formula & symmetry & theory & formation energy [eV per atom] & measured \\
\hline
I1 S1 Sc1 & No. 59 & vdW-DF3-opt2 & -1.71 & - \\
Ba4 Ga4 Se12 Sn1 & No. 114 & PBE0 & -1.37 & - \\
Zr$_2$SnC MAX phase & No. 194 & r²SCAN & -0.88 & - \\
xenotime TmPO$_4$ & - & vdW-DF2 & -3.20 & formation enthalpy -1965 kJ/mol (powder, 298.15 K, oxide-melt solution calorimetry) \\